Computed values

We ran PET-OMat-S (machine-learned potential) on ilmenite-type LiNbO3 (R-3) (-2.4% biaxial strain in the (0001) plane) and found that its volume is 11.2 Å³/atom. In experiments on unstrained LiNbO3 (R-3), the volume is 11.26 Å³/atom (diffraction). We ran GFN1-xTB (tight binding) on GaN (P-6m2, No. 187) and found that its volume is 11.7 Å³/atom. When GaN (P63mc) is measured, the volume is 11.52 Å³/atom (diffraction). We ran DFT-PBEsol on NiZrSi2 (Pmn21, No. 31) and found that its volume is 14.1 Å³/atom. When CuZn (R-3m) (+2.25% biaxial strain in the (0001) plane) is calculated with DFT-PBEsol, the volume is 12.7 Å³/atom. In experiments on unstrained CuZn (Pm-3m), the volume is 12.77 Å³/atom (diffraction). When CdSiN2 (R3m, No. 160) is calculated with DFT (r2SCAN), the volume is 12.2 Å³/atom. We ran EAM (force field) on PtCu4 (R-3m) and found that its volume is 12.2 Å³/atom. We ran DFT (LDA) on BiCd3As (Cmme, No. 67) and found that its volume is 26.4 Å³/atom. When Ba2OI2 (Cmmm, No. 65) (uniaxially strained by +1% along [010]) is calculated with WC, the volume is 33.9 Å³/atom. When W3Ta (P2/m, No. 10) is calculated with SevenNet-0 (machine-learned potential), the volume is 16.6 Å³/atom. We ran MACE-MPA-0 (machine-learned potential) on NbRuPb2O6 (P4/mmm, No. 123) (+1% (001) biaxial strain) and found that its volume is 13.7 Å³/atom. When ZnCd2S2Se (P3m1, No. 156) (uniaxially strained by +2.4% along [11-20]) is calculated with SevenNet-0 (machine-learned potential), the volume is 25.5 Å³/atom. We ran r²SCAN+D3(BJ)-ATM on 1T-PtSe2 (P-3m1, No. 164) (remark: doubtful: it relaxed to a cell whose proportions differ from the given one's by over 8%) and found that its volume is 21.5 Å³/atom. Experiment gives it a volume of 20.18 Å³/atom (diffraction). We ran DFT-PBEsol on RuTiO4 (Cmmm, No. 65) and found that its volume is 10.4 Å³/atom. When La2PbGeO6 (I4/m) is calculated with DFT-PBE, the volume is 14.6 Å³/atom. We ran SevenNet-0 (machine-learned potential) on MnFePtNi9 (P4mm) (+1% biaxial strain in the (110) plane) and found that its volume is 11.5 Å³/atom. We ran r²SCAN+rVV10 on AlB3N4 (C2/m, No. 12) (-1% (001) biaxial strain) (remark: doubtful: the cell may not be fully relaxed) and found that its volume is 8.8 Å³/atom. When Co2CdMgO4 (Pm, No. 6) is calculated with DFT-PBEsol (remark: not the ground state), the volume is 12.5 Å³/atom. We ran PET-OMat-S (machine-learned potential) on ScBN2 (R3m) and found that its volume is 10.2 Å³/atom. We ran DFT-PBE on cubic CsPbF3 (Pm-3m) (at 2 GPa) and found that its volume is 22.5 Å³/atom. In experiments on CsPbF3 (Pm-3m) at ambient pressure, the volume is 22.12 Å³/atom (diffraction). When MgZnAl4O8 (F-43m) (+0.75% biaxial strain in the (001) plane) is calculated with DFT-PBE, the volume is 9.8 Å³/atom. When SrCePdO4 (I4mm) is calculated with DFT-PBE, the volume is 14.6 Å³/atom. We ran DFT-PBEsol on ordered Hf0.5Ti0.5Si (P21/m, No. 11) and found that its volume is 15.7 Å³/atom. When SnGeO2 (P4/nmm) is calculated with DFT (LDA), the volume is 15.2 Å³/atom. We ran MACE-MPA-0 (machine-learned potential) on Al2B3N5 (Cm, No. 8) and found that its volume is 9.1 Å³/atom. When BiNbCl (P3m1, No. 156) is calculated with rev-vdW-DF2, the volume is 23.4 Å³/atom. We ran DFT (LDA) on ordered MgS0.5Se0.5 (P-4m2, No. 115) and found that its volume is 24.1 Å³/atom. When Al2InAs3 (P3m1, No. 156) is calculated with PBE+D4, the volume is 24.7 Å³/atom. We ran MACE-MPA-0 (machine-learned potential) on Mo2Ti (Fmmm, No. 69) and found that its volume is 15.8 Å³/atom. When rock-salt VC (Fm-3m, No. 225) is calculated with revPBE, the volume is 9.1 Å³/atom. When it is measured, the volume is 9.14 Å³/atom (diffraction). We ran DFT-PBEsol on rutile HfO2 (P42/mnm) and found that its volume is 12.5 Å³/atom. In experiments on HfO2 (P21/c), the volume is 11.53 Å³/atom (diffraction). When NbSiC2 (P-4m2, No. 115) is calculated with MACE-MPA-0 (machine-learned potential), the volume is 12.2 Å³/atom. When Sr4AgCuO8 (C2/m) (-4.5% biaxial strain in the (001) plane) is calculated with DFT-PBE, the volume is 13.4 Å³/atom.